monoclinic CaY2Te3Se (space group Pm, monoclinic) was studied in GGA-PBEsol, where its K_0 equals 38 GPa. A (11-20) slab of ordered Mg0.5Zn0.5Se (about 8 Å thick, with O for the outermost Se) was studied in GGA-PBEsol, where its mean nearest-neighbour (NN) spacing equals 2.171 angstrom, its thickness between the outermost atoms equals 6.168 angstrom and its first-neighbor distance from a substitutional site to the film's host atoms equals 1.883 angstrom. Hf2SnGeO8 (space group Immm) was studied in MACE-MPA-0 (machine-learned potential), where its modulus of rigidity (Hill average) equals 93.56 GPa, its Hill Young's modulus E_H equals 240.1 GPa, its highest zone-center phonon frequency of the computed cell equals 751.1 1/cm, its mixing enthalpy with respect to Cmmm HfSnO4 and Cmmm HfGeO4 equals 7.022 meV/atom, its Poisson's ratio from the Hill-averaged bulk and shear moduli equals 0.283 and its longitudinal wave speed c_L in a polycrystal equals 6.283 km/s. a (010)-oriented monoclinic Pd7Ga3 surface (space group C2/m, monoclinic) (8.2 Å film) was studied in r²SCAN (remark: doubtful: it includes the strain energy of another functional's geometry), where its E_surf equals 1.6 J m-2. A (100) film of TiSi (about 7 Å thick, with Zr for the outermost Ti) was studied in DFT-LDA, where its density of states within about 0.2 eV of the Fermi energy equals 0.589 states/eV per atom. A neutral Li vacancy (V_Li) in tetragonal LiAgO (space group P-42m, tetragonal) (24-atom cell, from the pure elements) was studied in r²SCAN (remark: doubtful: it includes the strain energy of another functional's geometry), where its defect formation enthalpy ΔH_f equals 3.3 eV. Within HSE, a (100)-oriented orthorhombic Pb2SnSe3 surface (space group Immm, orthorhombic) (4.3 Å film) is found to have a calculated VBM–CBM gap of 2.0 eV. Experimentally, Pb2SnSe3 (alloy, Fm-3m) has a band gap of 0.1 eV (film, doped, 2 K, infrared Landau-level magneto-spectroscopy). a (101)-oriented tetragonal RuCuAl4 surface (space group P4/mmm, tetragonal) (10.0 Å film) was studied in GGA-PBEsol, where its mean nearest-neighbour (NN) spacing equals 2.466 angstrom, its film thickness t from the outermost nuclear positions equals 7.981 angstrom and its minimum atomic pair distance r_min equals 2.417 angstrom. cubic RuSi2 (space group Fm-3m, cubic) was studied in RPBE, where its density of states within about 0.4 eV of the Fermi energy equals 0.658 states/eV per atom. Within MACE-MPA-0 (machine-learned potential), a (110)-oriented cubic AlN surface (space group F-43m, cubic) (15.5 Å film) is found to have an E_surf of 2.2 J m-2. Within SevenNet-0+D3(BJ) (machine-learned potential), a neutral Al vacancy (site 3 of 4) in a sheet of Al8Te4SeS3 (32-atom cell, from the pure elements) is found to have a defect formation enthalpy ΔH_f of 0.3 eV. a (010)-oriented monoclinic Cd2ZnSSe2 surface (space group Cm, monoclinic) (4.2 Å film) was studied in GGA-PBE, where its ionization potential equals 5.8 eV. Within MACE-MPA-0 (machine-learned potential), a (10-10)-oriented hexagonal Zr3Ru3VSi2 surface (space group P-62m, hexagonal) (11.5 Å film) is found to have an E_surf of 2.4 J m-2. Within vdW-DF, a (110)-oriented zircon-type BiVO4 surface (5.2 Å film) is found to have an ionization potential of 7.6 eV. Within GGA-PBEsol, trigonal ordered W0.5Mo0.5Si (space group P-3m1, trigonal) is found to have an atomic volume of 15 Å3/atom. trigonal NbMoN2 (space group P3m1, trigonal) was studied in r²SCAN, where its formation enthalpy equals -0.9 eV per atom. Within GGA-PBEsol, the (11-20) surface of Si2CGe (space group P63mc) (5.1 Å film) is found to have a calculated VBM–CBM gap of 0.0 eV. Within SCAN, the (010) surface of In3PAsSb (space group Cm) (8.9 Å film) is found to have an electron affinity of 3.9 eV. rhombohedral ordered Mg0.5Cd0.5Te (space group R3m, rhombohedral) was studied in PBE0, where its calculated largest energy gap near the Fermi level equals 2.826 eV and its calculated highest occupied to lowest unoccupied eigenvalue gap equals 2.826 eV. Within GGA-PBEsol, a (110)-oriented InSb surface (6.9 Å film) is found to have an E_surf of 0.5 J m-2. Within GGA-PBEsol, a Pb substitutional on Sc (Pb_Sc) in tetragonal MgSc2S4 (space group I41/amd, tetragonal) (1 in 8) is found to have an energy of substitution of 4.8 eV. tetragonal ordered Al0.5In0.5P (space group P-4m2, tetragonal) was studied in CHGNet 0.3.0 (machine-learned potential), where its K_0 equals 59 GPa. A neutral Te-on-Sb antisite in a sheet of Sb2Te3 (35-atom cell) was studied in HSE (remark: doubtful), where its work function φ equals 4.4 eV. The (001) surface of CdO (space group Fm-3m) (21.5 Å film) was studied in GGA-PBE, where its E_surf equals 0.5 J m-2. When CdO (Fm-3m) is measured, the mean surface energy is 0.5 J/m² (rough surface enthalpy from heat of dissolution of powder, heat of solution calorimetry).